First-principles data

At the HSE06+SOC level, the interface of GaAs with AlAsP (P fraction 0.75), (001) orientation, at the in-plane lattice constant of GaAs shows a conduction band offset of AlAs0.25P0.75 with respect to GaAs of -0.247 eV, a valence band offset of GaAs with respect to AlAs0.25P0.75 of 0.813 eV, a theoretical band gap of GaAs of 1.30 eV and a theoretical band gap of AlAs0.25P0.75 of 1.87 eV.

At the r²SCAN+rVV10 level, Fm-3m Au(110) on R-3m NaHF2(01-12) (remark: this method failed a lab check: work of separation) shows an ideal work of separation of 0.340 J/m2.

Experimentally, Fe5SiB2 (I4/mcm) has a band gap of 0 eV (metallic, no gap). At the r²SCAN+DMFT at 600 K with a fixed double counting, paramagnetic level, Fe5SiB2 in I4/mcm (double counting: fixed, kelvin: 600) shows a charge gap of the paramagnetic DMFT solution of 0.0 eV.

At the r²SCAN+rVV10 with HSE06 band edges level, the TbAsO4(110) (I4_1/amd)/Ba2BiSbO6(10-11) (R-3) interface (remark: 4f levels left out) shows a valence band offset of TbAsO4 with respect to Ba2BiSbO6 of -2.71 eV and a conduction band offset of TbAsO4 with respect to Ba2BiSbO6 of 0.592 eV.

According to r²SCAN+rVV10 with HSE06 band edges, the Se(10-10) (P3_121)/BaTiO3(11-20) (R3m) interface has a valence band offset of Se with respect to BaTiO3 of 1.50 eV and a conduction band offset of Se with respect to BaTiO3 of -0.592 eV.

According to r²SCAN with HSE06 band edges, a PtSi gate on a-HfO2 (remark: a learned potential made the glass; doubtful) has a Schottky barrier to the valence band of 3.88 eV.

According to r²SCAN+rVV10, SnSe2(0001) (P-3m1) with a CoSi2(111) (Fm-3m) overlayer has a minimum distance across the interface d_min of 2.30 Å and an interfacial dipole energy of -0.206 eV.

According to r²SCAN+rVV10 with HSE06 band edges, F-43m GaN(110) on Fm-3m NaF(100), fit 2 has a valence band offset of GaN with respect to NaF of 3.45 eV and a conduction band offset of GaN with respect to NaF of -2.39 eV.

At the r²SCAN+rVV10 with HSE06 band edges level, the PbF2(111) (Fm-3m)/SnSb2Te4(0001) (R-3m) interface shows a valence band offset of PbF2 with respect to SnSb2Te4 of -2.43 eV and a conduction band offset of PbF2 with respect to SnSb2Te4 of 2.78 eV.

According to r²SCAN+rVV10 with HSE06 band edges, the AlAs(110) (F-43m)/Cu2SiSe3(010) (Cc) interface has a valence band offset of AlAs with respect to Cu2SiSe3 of -0.444 eV and a conduction band offset of AlAs with respect to Cu2SiSe3 of 0.123 eV.

According to HSE06+SOC, GaSb/In0.25Al0.4375Ga0.3125As0.5625Sb0.4375 on GaSb(001) has a conduction band offset of In0.25Al0.4375Ga0.3125As0.5625Sb0.4375 with respect to GaSb of -0.113 eV, a valence band offset of GaSb with respect to In0.25Al0.4375Ga0.3125As0.5625Sb0.4375 of 0.410 eV, a theoretical band gap of GaSb of 0.589 eV and a theoretical band gap of In0.25Al0.4375Ga0.3125As0.5625Sb0.4375 of 0.886 eV.

According to r²SCAN+rVV10, I4/mmm In(001) on Pm-3m PdCu3(100) has an ideal work of separation of 2.49 J/m2, a minimum distance across the interface d_min of 2.52 Å and a work function difference (In minus PdCu3) of -0.943 eV.

At the r²SCAN+rVV10 with HSE06 band edges level, the NaYS2(0001) (R-3m)/Ta3N5(001) (Cmcm) interface shows a valence band offset of NaYS2 with respect to Ta3N5 of -0.809 eV and a conduction band offset of NaYS2 with respect to Ta3N5 of 0.137 eV.

At the DFT (r2SCAN) level, WC-type VN shows a r²SCAN work of adhesion Wad with GaN(10−10) of 3.06 J/m2 and a W_adh/(2γ_film) on GaN(10−10) calculated with r²SCAN of 0.44.

At the r²SCAN+rVV10 with HSE06 band edges level, the Sb2S3(101) (Pnma)/SrTiO3(100) (Pm-3m) interface, lattice match 3 shows a valence band offset of Sb2S3 with respect to SrTiO3 of 2.15 eV and a conduction band offset of Sb2S3 with respect to SrTiO3 of 0.600 eV.

At the r²SCAN+rVV10 level, C(100) (Fd-3m) with a Ba4Sb2O(001) (I4/mmm) overlayer, lattice match 2 shows an ideal work of separation of 0.711 J/m2, a minimum distance across the interface d_min of 2.86 Å and an interfacial dipole energy of -1.26 eV.

According to r²SCAN+rVV10, GaAs(100) (F-43m) with an In4Se3(010) (Pnnm) overlayer has an ideal work of separation of 0.839 J/m2, a minimum distance across the interface d_min of 2.43 Å and an interfacial dipole energy of -0.319 eV.

At the r²SCAN+rVV10 level, P42/mnm RuIn3(101) on Ama2 Sr2SnS4(010) shows an ideal work of separation of 0.925 J/m2, a minimum distance across the interface d_min of 2.47 Å and an interfacial dipole energy of 1.63 eV.

Measurements on BaZnOS (Cmcm) find a volume of 19.47 Å³/atom (240 K, diffraction). According to DFT (r2SCAN), BaZnOS in Cmcm has a volume of 19.5 A^3/atom.

According to r²SCAN+rVV10, Hf(0001) (P6_3/mmc) with a Bi(0001) (R-3m) overlayer, lattice match 3 has an ideal work of separation of 1.57 J/m2, a minimum distance across the interface d_min of 2.87 Å and a work function difference (Bi minus Hf) of -0.798 eV.

According to r²SCAN+rVV10, NaBr(100) (Fm-3m) with a MgSe2(100) (Pa-3) overlayer has an ideal work of separation of 0.213 J/m2, a minimum distance across the interface d_min of 3.03 Å and an interfacial dipole energy of 0.995 eV.

According to r²SCAN+rVV10 with HSE06 band edges, I-42d ZnSnP2(110) on P63/m Si3N4(10-10) has a valence band offset of ZnSnP2 with respect to Si3N4 of 1.57 eV and a conduction band offset of ZnSnP2 with respect to Si3N4 of -2.50 eV.

According to r²SCAN+rVV10, P63mc AlN(11-20) on P63mc ZnO(11-20), fit 2 has an ideal work of separation of 3.96 J/m2, a minimum distance across the interface d_min of 1.83 Å and an interfacial dipole energy of -0.00796 eV.

At the DFT (r2SCAN) level, AuSr on amorphous HfO2 (remark: a learned potential made the glass) shows a metal work function after separation from the dielectric of 2.58 eV and an unrelaxed interfacial separation energy per unit area of 2.08 J/m2.